When rhombohedral Mn3FeSi4 (No. 146) is calculated with r²SCAN, the enthalpy of formation is -0.32 eV per atom. When tetragonal Be2SiC2 (No. 115) is calculated with r²SCAN, the total magnetic moment per atom is 0.00 μB per atom. We ran r2SCAN+U on orthorhombic Cu2VO5 (No. 58) and found that its maximum magnetic moment on an individual atom is 0.67 μ_B. We ran HSE06 on hexagonal NaCaP (No. 189) and found that its computed E_gap is 2.04 eV. When Ti2N (P-31m) is calculated with derived from r2SCAN and from the RPA on formation and cohesion (on r2SCAN's orbitals), the absolute deviation of the functional's formation energy E_f from the RPA value is 0.141 eV per atom. We ran r2SCAN+rVV10 on InV4Te8 (C2/m) and found that its volume per atom is 27.0 Å3/atom. We ran AFQMC on cohesion (against r2SCAN) on cubic Rb2KSbF6 (No. 225) and found that its auxiliary-field quantum Monte Carlo correction to the cohesive energy is 0.01 eV per atom. We ran r²SCAN on the (111) surface of Ta2BC (Cmcm) and found that its WF is 3.99 eV. We ran HSE06 on monoclinic In2Cr3O8 (No. 12) and found that its enthalpy of formation is -1.95 eV per atom. When tetragonal LiScO2 (No. 141) is calculated with r²SCAN, the shear modulus is 87 GPa and the modulus of elasticity is 214 GPa. We ran the Hubbard-I limit (on PBEsol, with multiplets scaled to measurement) on orthorhombic Sm2Co2Ga (No. 71) and found that its position of the empty 4f level relative to E_F is 1.12 eV and its lanthanide valence in the Hubbard-I approximation is 3. When orthorhombic La2NiO4 (No. 64) is calculated with r2SCAN+U, the total magnetic moment per atom is 0.00 μB per atom. When tetragonal MgPd4Au4 (No. 139) is calculated with r²SCAN, the D_calc is 14.17 g/cm^3, the formation energy ΔE_cp relative to the most competing phases is 10 meV per atom, the cohesive energy per atom is 3.84 eV per atom and the density of states at the Fermi level is 0.32 per eV per atom. We ran r²SCAN on the weberite-type Na2Te2O7 (121) surface (remark: may be polar) and found that its surface energy is 1.15 J/m². When HfCrSi (Pnma) is calculated with r²SCAN, the enthalpy of formation is -0.60 eV per atom. We ran r²SCAN on trigonal Mg2GeO4 (No. 164) and found that its enthalpy of formation is -2.50 eV per atom. We ran r2SCAN+rVV10 on orthorhombic BaSeF (No. 64) and found that its D_calc is 5.17 g/cm^3, its formation energy ΔE_cp relative to the most competing phases is 26 meV per atom and its cohesive energy per atom is 4.86 eV per atom. When triclinic AgPbF6 (No. 2) is calculated with r2SCANh, the computed direct band gap is 2.28 eV, the D_calc is 5.83 g/cm^3 and the formation energy ΔE_cp relative to the most competing phases is -8 meV per atom. When SrZnSnSe4 (Ama2) is calculated with DD-r2SCANH with spin-orbit coupling, the computed E_gap is 2.96 eV. Experiment gives SrZnSnSe4 (orthorhombic) a band gap of 1.82 eV. We ran r²SCAN on the A15 Mo3Si (221) surface and found that its WF is 4.16 eV. We ran r²SCAN on tetragonal CaGaN (No. 129) and found that its D_calc is 4.32 g/cm^3, its formation energy ΔE_cp relative to the most competing phases is -12 meV per atom, its cohesive energy per atom is 4.10 eV per atom and its density of states at the Fermi level is 0.14 per eV per atom. In the lab, CaGaN (phase not stated) shows a density of 4.268 g/cm³ (tetragonal, X-ray density). We ran AFQMC on the volume (with the RPA's size correction) on layered LiNbO2 and found that its bulk modulus K calculated with AFQMC is 155.4 GPa, its equilibrium volume V_0 from auxiliary-field QMC is 9.51 Å3/atom and its relative AFQMC correction to the equilibrium volume is -0.1 %. As measured, it has a volume of 9.66 Å³/atom (diffraction). We ran AFQMC on cohesion (with the RPA's size correction) on Be2Si2AsP3 (C2) and found that its AFQMC atomization energy per atom is 4.19 eV per atom and its relative correlation contribution to the cohesive energy is 40 %. We ran evGW0 from r2SCAN on orthorhombic SiSe2 and found that its lowest direct quasiparticle bandgap at the evGW₀ level is 3.64 eV.